MS-PBEl predicts that a neutral W vacancy (site 2 of 2) in TiNbW2N4 (Pmm2) (32-atom cell) has a density of states within about 0.4 eV of the Fermi energy of 0.245 states/eV per atom. HSE06 gives the V_Ir^× defect (site 2 of 3) in Ir5Sr2Ge4 (Fmmm) (supercell of 33 atoms) a density of states within about 0.4 eV of the Fermi energy of 0.313 states/eV per atom. OFR2 predicts that the V_N^× defect (next to 1 Mo and 3 Nb) in Al3MoNb2N6 (P3m1) (supercell of 48 atoms) (remark: doubtful: the cells may differ in a second way, such as a distortion that only some of them made, so their differences needn't come from the stated change) has a density of states within about 0.4 eV of the Fermi energy of 0.328 states/eV per atom. optB86b-vdW gives In3Pd12W (P4/mmm) a density of states within about 0.4 eV of the Fermi energy of 0.552 states/eV per atom. PBEsol gives the Ba_i^× defect in ZnAg4Mg2Ba (R-3m) (supercell of 32 atoms) a density of states within about 0.4 eV of the Fermi energy of 0.439 states/eV per atom. OFR2 predicts that the Zr_Mo^× defect (site 1 of 3) in Mo3TiZr2N6 (P312) (supercell of 36 atoms) has a density of states within about 0.4 eV of the Fermi energy of 0.334 states/eV per atom. PBEsol predicts that Al8Cu4La (Immm) has a density of states within about 0.4 eV of the Fermi energy of 0.298 states/eV per atom. LDA predicts that Mg6Ba2Si3 (P-62m) has a density of states within about 0.4 eV of the Fermi energy of 0.397 states/eV per atom. HISS gives the Sn_Ca^× defect in SnInLaCa (F-43m) (supercell of 32 atoms) a density of states within about 0.4 eV of the Fermi energy of 0.488 states/eV per atom. PBEsol predicts that the V_N^× defect in RhSr3N3 (P63/m) (supercell of 28 atoms) has a density of states within about 0.4 eV of the Fermi energy of 0.637 states/eV per atom. TM gives Ga4InAu3Ca2 (P-4m2) a density of states within about 0.4 eV of the Fermi energy of 0.403 states/eV per atom. rVV10 predicts that a neutral Hf vacancy in HfTiSe3Te (Pm) (24-atom cell) (remark: doubtful: the cell, or its vacuum, may be too small for this result) has a density of states within about 0.4 eV of the Fermi energy of 0.384 states/eV per atom. MS0 gives the V_Ba^× defect (9-fold site) in Fe2LaBa3O9 (P-3m1) (supercell of 30 atoms) a density of states within about 0.4 eV of the Fermi energy of 0.143 states/eV per atom, a spin polarization around the Fermi energy of -76.60 %, a total spin moment m_s of the cell of 12 μ_B and a largest atomic spin magnetic moment of 2.375 μ_B. r²SCAN+SOC gives the Sn_Al defect in AlTi3C (R-3m) (site fraction 1/7) a density of states within about 0.4 eV of the Fermi energy of 0.693 states/eV per atom. PBEsol gives the F_B defect in FeB-type TiB (site fraction 1/16) a density of states within about 0.4 eV of the Fermi energy of 0.531 states/eV per atom. PBEsol predicts that Ta3W5 (Im-3m) has a density of states within about 0.4 eV of the Fermi energy of 0.529 states/eV per atom. PBEsol gives the Ag_i^× defect in Zn6Ag6Sr (C2/m) (supercell of 26 atoms) a density of states within about 0.4 eV of the Fermi energy of 0.307 states/eV per atom. r²SCAN+SOC gives Au2CuSn (R3m) a density of states within about 0.4 eV of the Fermi energy of 0.336 states/eV per atom. r2SCAN predicts that ReMo2NbS8 (Pmm2) has a density of states within about 0.4 eV of the Fermi energy of 0.361 states/eV per atom. HSE06+D3(BJ) gives MoNbTa2S8 (Pmm2) a density of states within about 0.4 eV of the Fermi energy of 0.388 states/eV per atom. HSE06 gives Pt2Ni2GeSi (P4mm) a density of states within about 0.4 eV of the Fermi energy of 0.112 states/eV per atom. SOGGA predicts that Sn2Sc6Si (P31m) has a density of states within about 0.4 eV of the Fermi energy of 1.303 states/eV per atom. r2SCAN gives Ge substituting for Al in YIrAl4Si2 (P4/mmm) (1 in 16) a density of states within about 0.4 eV of the Fermi energy of 0.269 states/eV per atom. rev-vdW-DF2 predicts that Al4AuCaGe2 (R-3m) has a density of states within about 0.4 eV of the Fermi energy of 0.198 states/eV per atom. HSE03 predicts that the Fe_Al defect (site 1 of 3) in Al3NiPt2 (P-4m2) (site fraction 1/12) (remark: doubtful: the cell isn't fully relaxed) has a density of states within about 0.4 eV of the Fermi energy of 0.382 states/eV per atom, a spin polarization around the Fermi energy of -12.61 %, a total spin moment m_s of the cell of 7.739 μ_B and a largest atomic spin magnetic moment of 3.590 μ_B. r2SCAN predicts that the Mo_Zr^× defect in Mo3Zr2Si4 (P21/c) (supercell of 36 atoms) has a density of states within about 0.4 eV of the Fermi energy of 0.575 states/eV per atom. vdW-DF3-opt2 gives Ni6CoGe4 (P3m1) a density of states within about 0.4 eV of the Fermi energy of 0.569 states/eV per atom. PBEsol gives GaAlZr10Hf2Sb4 (Imm2) a density of states within about 0.4 eV of the Fermi energy of 0.482 states/eV per atom, a Γ-point frequency of the computational cell's topmost phonon branch of 421.8 cm-1 and an energy of mixing ΔE_mix (reference states: HfZr5GaSb2 and HfZr5AlSb2, both in space group Amm2) of -0.258 meV per atom. PBEsol gives a neutral Cu vacancy in Hf2AgCu (P4mm) (32-atom cell) a density of states within about 0.4 eV of the Fermi energy of 0.526 states/eV per atom. Measurements on Ni3Co (alloy, Fm-3m) find an ordered moment of 1.9 μB (for Co, neutron diffuse scattering). PBEsol predicts that L12-ordered Ni3Co has a density of states within about 0.4 eV of the Fermi energy of 1.344 states/eV per atom, a spin polarization around the Fermi energy of -75.28 % and a largest atomic spin magnetic moment of 1.745 μ_B. rVV10 predicts that the Cu_Pt defect (3-fold site) in Pt2S3 (R-3m) (site fraction 1/12) has a density of states within about 0.4 eV of the Fermi energy of 0.292 states/eV per atom. PBEsol gives La3Cu2Al3 (P21/m) a density of states within about 0.4 eV of the Fermi energy of 0.751 states/eV per atom.